Computed values

Compound & Symmetry & Case & measured & Method & Remark & Result \\
\hline
chalcopyrite AlGaAs$_{2}$ & - & - & Al0.5Ga0.5As (alloy, F-43m): thermal conductivity 11 W/(m K) (alloy) & PET-OMat-S (machine-learned potential) & - & average lattice thermal conductivity at 300 K 31.79 W/m·K; lattice thermal conductivity κ$_{⊥}$ (normal to c) at 300 K 32.91 W/m·K; lattice contribution to the c-axis thermal conductivity at 300 K 29.55 W/m·K; orientation-averaged phonon thermal conductivity at 300 K for isotopically pure material 32.16 W/m·K \\
Si$_{3}$Ge$_{2}$Sn & I$\bar{4}$m2 & at 3 GPa & - & PET-MAD-S 1.6 (machine-learned potential) & - & average lattice thermal conductivity at 300 K 25.34 W/m·K; lattice thermal conductivity κ$_{⊥}$ (normal to c) at 300 K 30.20 W/m·K; orientation-averaged phonon thermal conductivity at 300 K for isotopically pure material 27.91 W/m·K \\
hexagonal Be$_{3}$N$_{2}$ & - & - & - & GGA-PBEsol & doubtful: two programs disagree under PBEsol & average lattice thermal conductivity at 300 K 19.42 W/m·K; lattice thermal conductivity κ$_{⊥}$ (normal to c) at 300 K 18.84 W/m·K; orientation-averaged phonon thermal conductivity at 300 K for isotopically pure material 19.42 W/m·K \\
8H-ZnS & P6$_{3}$mc & at 6 GPa & ZnS (F-43m) at ambient pressure: thermal conductivity 27 W/(m K) (300 K); ZnS (wurtzite, P63mc) at ambient pressure: thermal conductivity 27 W/(m K) (in the basal plane); ZnS (zincblende, F-43m) at ambient pressure: thermal conductivity 26.4 W/(m K) (273 K, mineral) & PET-OMAD-S (machine-learned potential) & - & average lattice thermal conductivity at 300 K 28.54 W/m·K; lattice thermal conductivity κ$_{⊥}$ (normal to c) at 300 K 29.94 W/m·K; lattice contribution to the c-axis thermal conductivity at 300 K 25.73 W/m·K; orientation-averaged phonon thermal conductivity at 300 K for isotopically pure material 32.35 W/m·K \\
wurtzite CdO & P63mc & - & - & PET-OMAD-S (machine-learned potential) & - & average lattice thermal conductivity at 300 K 10.15 W/m·K; lattice thermal conductivity κ$_{⊥}$ (normal to c) at 300 K 9.362 W/m·K; lattice contribution to the c-axis thermal conductivity at 300 K 11.72 W/m·K; orientation-averaged phonon thermal conductivity at 300 K for isotopically pure material 10.46 W/m·K \\
rock-salt GaN & Fm$\bar{3}$m & - & GaN (P63mc): thermal conductivity 230 W/(m K) (295 K) & r²SCAN & doubtful: two programs disagree under PBEsol & average lattice thermal conductivity at 300 K 12.53 W/m·K; orientation-averaged phonon thermal conductivity at 300 K for isotopically pure material 12.59 W/m·K \\
ZrSr$_{6}$O$_{8}$ & Fm$\bar{3}$m & at 6 GPa & - & PET-OMat-S+D3(BJ) (machine-learned potential) & - & average lattice thermal conductivity at 300 K 7.948 W/m·K; orientation-averaged phonon thermal conductivity at 300 K for isotopically pure material 7.981 W/m·K \\
Tl$_{2}$SbBi & I$\bar{4}$2d & - & - & r²SCAN & doubtful; metallic, and in good metals electrons carry most of the heat; the lattice part leaves out scattering by electrons, so may be too high & average lattice thermal conductivity at 300 K 0.651 W/m·K; lattice thermal conductivity κ$_{⊥}$ (normal to c) at 300 K 0.685 W/m·K; lattice contribution to the c-axis thermal conductivity at 300 K 0.583 W/m·K; orientation-averaged phonon thermal conductivity at 300 K for isotopically pure material 0.651 W/m·K \\
B$_{2}$AsSb & P$\bar{4}$m2 & +4.5% shear strain between [100] and [001] & - & PET-OMat-S (machine-learned potential) & - & average lattice thermal conductivity at 300 K 235.1 W/m·K; lattice thermal conductivity κ$_{⊥}$ (normal to c) at 300 K 267.2 W/m·K; lattice contribution to the c-axis thermal conductivity at 300 K 170.9 W/m·K; orientation-averaged phonon thermal conductivity at 300 K for isotopically pure material 292.3 W/m·K \\
ZnMgSe$_{2}$ & R3m & +1.5% biaxial strain in the (0001) plane & - & PET-OMat-S (machine-learned potential) & - & average lattice thermal conductivity at 300 K 9.585 W/m·K; lattice thermal conductivity κ$_{⊥}$ (normal to c) at 300 K 9.880 W/m·K; lattice contribution to the c-axis thermal conductivity at 300 K 8.997 W/m·K; orientation-averaged phonon thermal conductivity at 300 K for isotopically pure material 10.03 W/m·K \\
half-Heusler CoTiSb & F$\bar{4}$3m & +1.6% biaxial strain in the (001) plane & unstrained CoTiSb (F-43m): thermal conductivity 19 W/(m K) (polycrystal, 295 K), thermal conductivity 12 W/(m K) (300 K), thermal conductivity 25 W/(m K) (300 K) & PET-OMAD-S (machine-learned potential) & - & average lattice thermal conductivity at 300 K 16.65 W/m·K; lattice thermal conductivity κ$_{⊥}$ (normal to c) at 300 K 16.26 W/m·K; lattice contribution to the c-axis thermal conductivity at 300 K 17.43 W/m·K; orientation-averaged phonon thermal conductivity at 300 K for isotopically pure material 16.98 W/m·K \\
AgYTe$_{2}$ & P3m1 & - & - & PET-OMAD-S (machine-learned potential) & - & average lattice thermal conductivity at 300 K 1.055 W/m·K; lattice thermal conductivity κ$_{⊥}$ (normal to c) at 300 K 1.233 W/m·K; lattice contribution to the c-axis thermal conductivity at 300 K 0.699 W/m·K; orientation-averaged phonon thermal conductivity at 300 K for isotopically pure material 1.057 W/m·K \\
kesterite SnZnCu$_{2}$S$_{4}$ & - & - & thermal conductivity 4.72 W/(m K) (300 K), thermal conductivity 5.1 W/(m K) (single crystal, 295 K, 3-omega method) & PET-OMat-S+D3(BJ) (machine-learned potential) & - & average lattice thermal conductivity at 300 K 9.956 W/m·K; lattice thermal conductivity κ$_{⊥}$ (normal to c) at 300 K 9.885 W/m·K; lattice contribution to the c-axis thermal conductivity at 300 K 10.10 W/m·K; orientation-averaged phonon thermal conductivity at 300 K for isotopically pure material 10.13 W/m·K \\
Al$_{3}$GaP$_{2}$As$_{2}$ & Pmm2 & at 1.5 GPa & - & PET-MAD-S 1.6 (machine-learned potential) & - & average lattice thermal conductivity at 300 K 39.15 W/m·K; orientation-averaged phonon thermal conductivity at 300 K for isotopically pure material 39.59 W/m·K \\
Si2N2O & Cmc21 & +3% biaxial strain in the (001) plane & - & PET-OMAD-S (machine-learned potential) & - & average lattice thermal conductivity at 300 K 87.58 W/m·K; orientation-averaged phonon thermal conductivity at 300 K for isotopically pure material 89.17 W/m·K \\
Cd$_{2}$SeS & P$\bar{4}$m2 & 3 + 3 superlattice & - & GGA-PBEsol & doubtful: the k-mesh, or the interpolation on it, may be too coarse & average lattice thermal conductivity at 300 K 6.932 W/m·K; lattice contribution to the c-axis thermal conductivity at 300 K 6.146 W/m·K; orientation-averaged phonon thermal conductivity at 300 K for isotopically pure material 7.101 W/m·K \\